crystal	space group	case	method	result	experimental value
Mg(OH)F	P212121	-	r²SCAN	cell volume per atom 9 A^3/atom	Mg(OH)F (Pnma): volume 9.10 Å³/atom (diffraction)
PuYBaO6	P-31c, trigonal	-	r²SCAN	in-plane (ab) hole effective mass 6.6 m₀; mh* along c 2.3 m₀	-
Sn2LiKCl6	P1, triclinic	-	r²SCAN	r2SCAN band gap without spin-orbit coupling 3.46 eV	-
UCs2Te3O12	R-3m, rhombohedral	-	r²SCAN	E_f -1.8 eV/atom	-
Ru5WV4	P4/mmm, tetragonal	99Ru nuclear gamma resonance (NGR) spectrum	r²SCAN	⟨δ⟩ relative to Ru metal 0.07 mm/s	-
wurtzite GeSi	P63mc	-	r²SCAN	splitting of the top two valence bands 0.00 eV	-
RhLa3NTe	P21/m, monoclinic	-	r2SCAN+rVV10	average Bader charge of La 1.56 e; average Bader charge of Rh -1.66 e; average Bader charge of N -1.67 e; average Bader charge of Te -1.35 e	-
Sc2Co2Al	Cmmm	-	r²SCAN	mean Co spin moment together with the spin it induces in its surroundings 0.83 μB	-
CrFe5Pt6	Cmmm	-	r²SCAN	absolute local spin moment on Cr including SOC 3.13 μB; absolute local spin moment on Fe including SOC 3.27 μB; absolute local spin moment on Pt including SOC 0.32 μB; total spin moment M_spin with spin–orbit coupling (SOC) 14.28 μB per formula unit	-
Mo2W4VNb	P-4m2, tetragonal	-	r²SCAN	lightness (L*) 80; CIE 1976 a* coordinate 1; yellowness (b*) 0.00; CIELAB chroma 1	-
Cu6SrGe2	P4/mmm, tetragonal	-	r²SCAN	Drude plasma energy ħΩ_p 5.46 eV; Fermi velocity vF (rms) 7.83 ×10⁵ m/s; resistivity–mean free path product (ρλ) 13.3 ×10⁻¹⁶ Ω m²; smallest principal plasma frequency 4.97 eV; maximum plasma frequency 5.69 eV; ρλ product along the best axis 12.1 ×10⁻¹⁶ Ω m²	-
Ti4Fe2Ba2O13	C2/m, monoclinic	-	r2SCAN+U	EFG Vzz (Ba) 12.2 ×10²¹ V/m²; electric field gradient asymmetry η at the barium nucleus 0.60; Ba NQCC (absolute value) 69.5 MHz; Ba NQR frequency ν_NQR (highest line) 36.8 MHz; EFG Vzz (Fe) 2.78 ×10²¹ V/m²; electric field gradient asymmetry η at the iron nucleus 0.01	-